Calculated properties

At the PET-OMat-S (machine-learned potential) level, Ga₆PAs₂Sb₃ [P3m1] shows an average volume per atom of 26.3 Å³/atom. Measurements on unstrained Cs2LiMnC6N6 (Fm-3m) find a volume of 18.96 Å³/atom (diffraction). According to SevenNet-0 (machine-learned potential), Cs2LiMnC6N6 [Fm-3m] (-3% uniaxial strain along [110]) has an average volume per atom of 19.4 Å³/atom. Experimentally, MnB (Pnma) has a volume of 8.59 Å³/atom (300 K, diffraction). At the PET-OMat-S (machine-learned potential) level, FeB-type MnB [Pnma] shows an average volume per atom of 8.4 Å³/atom. According to PET-MAD-S 1.6 (machine-learned potential), SnCsBr₂I [Amm2] (uniaxial [001] strain of +1%) has an average volume per atom of 42.4 Å³/atom. At the DFT-PBEsol level, Sn₂NiPdCu₄ [Pmm2] shows an average volume per atom of 13.9 Å³/atom. In the lab, unstrained Rh5B4 (P63/mmc) shows a volume of 10.72 Å³/atom (diffraction). At the DFT-PBEsol level, Rh5B4 [P63/mmc] (+1.2% biaxial strain in the (10-10) plane) shows an average volume per atom of 10.7 Å³/atom. According to Stillinger-Weber (force field), Cd₅Se₂Te₃ [R3m] has an average volume per atom of 31.4 Å³/atom. At the DFT-r2SCAN level, Ta₂HfC₂Si [P3̄m1] (at 2.5 gigapascals) shows an average volume per atom of 13.3 Å³/atom. At the DFT-PBE level, CuPt-ordered GaInP₂ [R3m] (+1.5% equibiaxial strain in (0001)) shows an average volume per atom of 24.2 Å³/atom. According to PBE+D3(BJ), W₃NbS₃Se₅ [Cm] has an average volume per atom of 19.2 Å³/atom. At the DFT-PBE level, PtFeMn₂ [P4/mmm] shows an average volume per atom of 13.0 Å³/atom. According to PBE+U, ZnCr₃YO₈ [P3m1] has an average volume per atom of 12.0 Å³/atom.